Calculated properties

rev-vdW-DF2 gives SnAs4Se7 (space group P-3m1) a volume of 23.6 Å³/atom.
rMS-RPBEl gives Cd2Hg2STe3 (space group P3m1) (-1% biaxial strain in the (0001) plane) a volume of 33.0 Å³/atom.
SOGGA predicts that TaRu2Co (space group Pmm2) has a volume of 13.4 Å³/atom.
PET-OMat-S (machine-learned potential) gives NbPd2 (space group Immm) (-1.2% biaxial strain in the (001) plane) a volume of 15.8 Å³/atom.
MS-B86bl gives Ba4SO3 (space group P-43m) a volume of 29.9 Å³/atom.
rigid-ion Morse (force field) predicts that Sr3Ge2O7 (space group I4/mmm) (-1.5% uniaxial strain along [110]) has a volume of 12.3 Å³/atom.
GFN1-xTB (tight binding) gives Ag8Si (space group I4/mmm) a volume of 18.3 Å³/atom.
vdW-DF-cx predicts that CsCl-type LaSb (space group Pm-3m) has a volume of 30.5 Å³/atom. As measured, LaSb (Fm-3m) has a volume of 34.35 Å³/atom (diffraction).
MACE-MPA-0 (machine-learned potential) predicts that MnCo4Pd4 (space group I4/mmm) has a volume of 13.5 Å³/atom.
PET-MAD-S 1.6 (machine-learned potential) predicts that Ag3In5 (space group Pmmm) has a volume of 21.6 Å³/atom.
MACE-MPA-0 (machine-learned potential) gives YGa3 (space group Pm-3m) a volume of 19.6 Å³/atom.
PET-OMat-S (machine-learned potential) gives Ti2IrPtNi2Al2 (space group P-4m2) a volume of 14.0 Å³/atom.
r2SCAN+D3(BJ) gives diarsenic trioxide (space group R3m) a volume of 18.0 Å³/atom. In experiments on As2O3 (P21/c), the volume is 15.30 Å³/atom (diffraction).
HSE predicts that Lu3O4At (space group P4/mmm) has a volume of 17.7 Å³/atom.
MACE-MPA-0 (machine-learned potential) predicts that Rh3NiGa2 (space group P-3m1) (-1% uniaxial strain along [1-100]) has a volume of 13.5 Å³/atom.
GGA-PBEsol predicts that Ag2Au (space group P-3m1) has a volume of 16.7 Å³/atom.
vdW-DF3-opt2 predicts that gray arsenic (+2% uniaxial strain along [1-100]) has a volume of 22.2 Å³/atom. Measurements on unstrained As (R-3m) find a volume of 21.52 Å³/atom (299 K, diffraction).
GGA-PBEsol gives Fe5Te4 (space group I4/m) a volume of 18.1 Å³/atom.
rVV10 gives C4N5S3 (space group P-1) (at 6 GPa) a volume of 11.4 Å³/atom. In experiments on C4N5S3 (P-1) at ambient pressure, the volume is 13.91 Å³/atom (293 K, diffraction).
HSE predicts that ScSiGe (space group Cmcm) has a volume of 17.6 Å³/atom.
r²SCAN gives BaHfPb2O6 (space group P4mm) a volume of 15.0 Å³/atom.
GGA-PBEsol gives CdPb4Se5 (space group I4/mmm) a volume of 27.3 Å³/atom.
GFN1-xTB (tight binding) predicts that SnSi5 (space group Fmm2) has a volume of 24.7 Å³/atom.
SevenNet-0 (machine-learned potential) predicts that Ta2SnSe4 (space group Imm2) (+2.4% biaxial strain in the (100) plane) has a volume of 25.2 Å³/atom.